{"compound": "thiospinel CoRh2S4", "method": "r²SCAN", "volume per atom [Å³ per atom]": 17}
{"compound": "orthorhombic Li2Ga", "space_group": "Cmcm, No. 63", "method": "r2SCAN+rVV10", "net magnetic moment μ [μ_B/atom]": 0.0}
{"compound": "stannite Cu2CdGeS4", "method": "r2SCAN+rVV10", "mass density [g/cm³]": 4.68, "signed distance to the hull of all other phases (positive above) [meV per atom]": -5, "cohesive energy [eV/atom]": 3.76, "measured": "Cu2CdGeS4 (orthorhombic, Pmn21): density = 4.6067 g/cm³ (X-ray density)"}
{"compound": "cubic NbGe", "space_group": "P213, No. 198", "system": "(110) surface", "method": "PBEsol", "electron work function [eV]": 4.7}
{"compound": "kesterite Cu2MgSnS4", "system": "(101) surface", "method": "r²SCAN", "specific surface energy [J/m²]": 0.5}
{"compound": "orthorhombic Ac3InS6", "space_group": "Cmc21, No. 36", "method": "r2SCAN+rVV10", "modulus of elasticity in shear [GPa]": 21, "Young's modulus [GPa]": 57}
{"compound": "orthorhombic Y3Ni2Ga9", "space_group": "Immm, No. 71", "method": "r²SCAN", "bulk elastic modulus [GPa]": 94}
{"compound": "Rb3KCdCl6", "space_group": "R-3c", "method": "r2SCAN+rVV10", "modulus of elasticity in shear [GPa]": 12, "Young's modulus [GPa]": 29}
{"compound": "trigonal Ca5Nb4O15", "space_group": "P-3c1, No. 165", "method": "r²SCAN", "formation energy per atom [eV/atom]": -3.2}
{"compound": "half-Heusler CaAuBi", "method": "r2SCANh", "mass density [g/cm³]": 9.05, "signed distance to the hull of all other phases (positive above) [meV per atom]": -118}
{"compound": "hexagonal CaAl2P2", "space_group": "P63/mmc, No. 194", "system": "point defect H(i)", "method": "r²SCAN", "remark": "may include the filling of a band", "binding energy of a single interstitial H atom [eV]": -0.84}
{"compound": "cubic CaB6", "space_group": "Pm-3m, No. 221", "method": "derived from r2SCAN, and from the RPA on the lowest face (on RPBE's orbitals, with r2SCAN's relaxation)", "shear modulus times atomic spacing, normalized by the random-phase approximation (RPA) surface energy": 9.0}
{"compound": "hexagonal FeGe", "space_group": "P6/mmm", "method": "r²SCAN", "volume per atom [Å³ per atom]": 15, "measured": "FeGe (P213): volume = 12.89 Å³/atom (diffraction)"}
{"compound": "monoclinic Hg3Te2Se", "space_group": "Cc, No. 9", "method": "r2SCAN+rVV10", "mass density [g/cm³]": 7.92, "signed distance to the hull of all other phases (positive above) [meV per atom]": 13, "cohesive energy [eV/atom]": 1.84, "D(EF) [per eV per atom]": 0.01}
{"compound": "orthorhombic YAsTe", "space_group": "Pnma, No. 62", "method": "HSE06", "computed Eg [eV]": 0.6}
{"compound": "Ag8Zn2Ga", "space_group": "C2/m", "method": "r²SCAN", "net magnetic moment μ [μ_B/atom]": 0.0}
{"compound": "tetragonal LiLaBi2", "space_group": "P4/nmm, No. 129", "method": "r2SCAN+rVV10", "net magnetic moment μ [μ_B/atom]": 0.0}
{"compound": "orthorhombic Gd2(CN2)NI", "space_group": "Cmmm, No. 65", "method": "HSE06", "computed Eg [eV]": 2.6}
{"compound": "Sr3Al2O6", "space_group": "I4/mmm", "method": "r2SCAN+rVV10, averaged at 300 K", "average hole effective mass [mₑ]": 1.14}
{"compound": "Zr15TiO32", "space_group": "P1", "method": "DD-r2SCANH with spin-orbit coupling", "computed Eg [eV]": 5.2}
{"compound": "cubic perovskite CaHfO3", "space_group": "Pm-3m, No. 221", "method": "r2SCAN+rVV10", "formation energy per atom [eV/atom]": -3.5, "measured": "CaHfO3 (Pnma): formation enthalpy = -433 kcal/mol (298 K)"}
{"compound": "orthorhombic Cu7Ag", "space_group": "Pmmm, No. 47", "system": "point defect Co(i)", "method": "r²SCAN", "relaxation volume Ω_rel of an interstitial cobalt atom [Å³]": 23.6, "ΔM_tot of the cell on adding one Co atom [μB]": 1.92}
{"compound": "CdSnAsP", "space_group": "I212121", "method": "r2SCAN with spin-orbit coupling", "overall weight of one spin axis in the VB-edge spin texture with the r2SCAN meta-GGA [%]": 88, "r2SCAN spin splitting at the conduction band minimum [meV]": 0.000, "r2SCAN k-linear spin-splitting coefficient at the CBM [eV Å]": 0.05, "Rashba contribution to the spin texture at the conduction band edge (r2SCAN) [%]": 0.00, "valley splitting Δv of the valence band edge at the r²SCAN level [meV]": 0.000}
{"compound": "hexagonal Cd5Sn", "space_group": "P-6m2, No. 187", "method": "r2SCAN+rVV10", "remark": "with most of the surface rearranged", "elongation of the equilibrium morphology": 1, "flatness of the Wulff polyhedron": 1.19, "equilibrium crystal shape (ECS) sphericity Ψ": 0.95}